Calculated properties

In the lab, unstrained MnO2 (rutile, P42/mnm) shows an ordered moment of 2.34 μB (for Mn, neutron scattering). Within r2SCAN meta-GGA, MnO2 (P42nm) (-0.5% uniaxial strain along [110]) is found to have a hole eff. mass (directional harmonic avg.) of 1.709 m₀, a max. atomic spin moment ms of 2.386 Bohr magnetons, a strain energy per atom of 0.338 meV per atom and an applied uniaxial stress (σ > 0 for tension) of -2.380 GPa.
Within DFT (PBEsol), KLaTi2O6 (No. 38) (remark: doubtful) is found to have a hole eff. mass (directional harmonic avg.) of 1.185 m₀.
alpha-quartz silica (No. 154) was studied in r2SCAN meta-GGA (remark: doubtful), where its hole eff. mass (directional harmonic avg.) equals 3.246 m₀.
Ga4SeS3 (P3m1) (-0.75% biaxial strain in the (0001) plane) was studied in DFT-LDA, where its hole eff. mass (directional harmonic avg.) equals 0.325 m₀.
Within r2SCAN+D4, rhombohedral BiAlO3 (No. 161) (under biaxial strain of -2.25% in the (0001) plane, other dimensions fixed) is found to have a hole eff. mass (directional harmonic avg.) of 1.509 m₀, a strain energy per atom of 17.53 meV per atom and an average in-plane stress (tensile positive) of -11.52 GPa.
Within GFN1-xTB (tight binding), GeSi6 (No. 160) (ε_biax = +1% in the (0001) plane) is found to have a hole eff. mass (directional harmonic avg.) of 0.299 m₀, a strain energy per atom of 2.399 meV per atom and an average in-plane stress (tensile positive) of 1.689 GPa.
Within PBE+D3(BJ), Mg2Zn2STe3 (No. 6) is found to have a hole eff. mass (directional harmonic avg.) of 0.295 m₀.
Within DFT (PBEsol), SnC2O6 (No. 5) is found to have a hole eff. mass (directional harmonic avg.) of 2.034 m₀.
Y5LuTa2O14 (No. 12) (keeping the LaY5Ta2O14 lattice) was studied in DFT (PBEsol), where its hole eff. mass (directional harmonic avg.) equals 2.123 m₀.
A 2D slab of CdInAlSe4 was studied in DFT (PBE), where its hole eff. mass (directional harmonic avg.) equals 0.596 m₀.
Within r2SCAN meta-GGA, a sheet of Mo2S3Se (+1.5% uniaxial strain along a shortest lattice vector) is found to have a hole eff. mass (directional harmonic avg.) of 2.458 m₀, a strain energy per atom of 2.399 meV per atom and a uniaxial membrane stress (negative in compression) of 1.784 N/m.
Within GLLB-SC, BaMgF2Br2 (Cm) (on the lattice of BaMgF2Cl2) (remark: doubtful) is found to have a hole eff. mass (directional harmonic avg.) of 1.157 m₀.